First-principles data

Crystal; Space group; Case; Theory; Remark; Calculated band gap [eV]; experiment
RbLi2BiCl6; R-3, no. 148; -; DFT-HSE06; -; 4.78; -
ruthenium diboride; -; (110)-oriented slab, roughly 7 Å in thickness, outermost B sites occupied by P; DFT-HSE06; -; 0.00; -
Mn2GeI6; P-31m, no. 162; 2D slab, 1-layer slab; HSEsol; not the ground state; 3.51; -
Nb2Mo; I4/mmm; (100) surface, 8.0 Å film; DFT-HSE06; -; 0.00; -
SbAsSSe2; Cm, no. 8; -; rev-vdW-DF2; -; 0.16; -
CaYS2; P6_3/mmc, no. 194; -; DFT-HSE06; -; 0.00; -
Ga5P2As3; Imm2; -; DFT-PBEsol; -; 0.88; GaAs0.6P0.4 (alloy, F-43m): band gap = 1.91 eV (300 K)
TaNbVO6; Cm, no. 8; -; DFT-HSE06; -; 2.18; -
Ge2SeTe; Cm; (010) surface, 10.1 Å film; DFT-PBEsol; -; 0.49; -
Zr3PtPd2Al3(10-10) surface; P-62m, no. 189; 17.9 Å thick film; HISS; -; 0.00; -
PtAuB2; F222, no. 22; -; HSE12s; -; 0.00; -
Li10CuAgO8; C2/m, no. 12; -; DFT (LDA); -; 1.17; -
W2SeTe3; P2/m; sheet, 2 layers; TASK; -; 1.24; -
K2CaSn2S4; C2/m, no. 12; -; vdW-DF; -; 1.20; -
TaNbAu2; Cmm2; (010) surface, 8.4 Å film; DFT-PBEsol; -; 0.00; -
germanium telluride; R-3m, no. 166; 2D slab, 3-layer; DFT-HSE06; -; 0.27; bulk GeTe (amorphous): optical gap = 0.7 eV (298 K, Tauc extrapolation, optical absorption)
ordered Hg0.75Zn0.25Te(11-20) surface; R3m, no. 160; 4.5 Å thick film; HISS; -; 2.42; -
CaIrP; P213; (001) surface, 12.3 Å film; DFT-HSE06; -; 0.00; -
YAgS2(11-20) surface; P3m1, no. 156; 6.0 Å thick film; DFT-HSE06; -; 3.08; -
CaMnNiP2(100) surface; I-4m2, no. 119; 3.8 Å thick film; DFT-HSE06; -; 0.00; -
SrLaIr2Ga2; P-3m1; (11-20) surface, 6.4 Å film; DFT-HSE06; -; 0.00; -
NaBeP; P-6m2, no. 187; -; mTASK; -; 2.01; -
A15 V3Rh; -; -; DFT-r2SCAN; -; 0.00; band gap = 0 eV (A15, a metal, no gap)
Ca2MgO3(100) surface; Immm, no. 71; 9.7 Å thick film; DFT-HSE06; -; 3.24; -
YAlSi2; P-3m1, no. 164; -; DFT-HSE06; -; 0.00; -
Fe3Pt2Ni(110) surface; P4/mmm, no. 123; 11.2 Å thick film; HISS; -; 0.00; -
Hf2ZrIn3; -; (010)-oriented slab, ~13 Å slab cut parallel to {110} of the tetragonal parent structure, with Ga occupying the outermost In sites; HSEsol+SOC; -; 0.00; -
lithium oxide; -; (311)-oriented slab, roughly 14 Å in thickness, outermost Li sites occupied by Cu; DFT-HSE06; -; 3.04; -
Y3CBi; P6_3/mmc, no. 194; -; HSEsol; -; 0.00; -
YPt2GaGe(100) surface; P4/nmm, no. 129; 8.3 Å thick film; HISS; -; 0.00; -
lanthanum vanadate(100) surface; P4/nbm, no. 125; 8.6 Å thick film; r2SCAN+rVV10; -; 3.27; bulk LaVO4 (monoclinic monazite, P21/c): band gap = 3.5 eV (powder)
Mn2Co4Ga2C; -; (101)-oriented slab, thickness ≈ 8 Å, indices referred to the ordered cell, Fe substituted for the outermost Co; DFT-HSE06; -; 0.00; -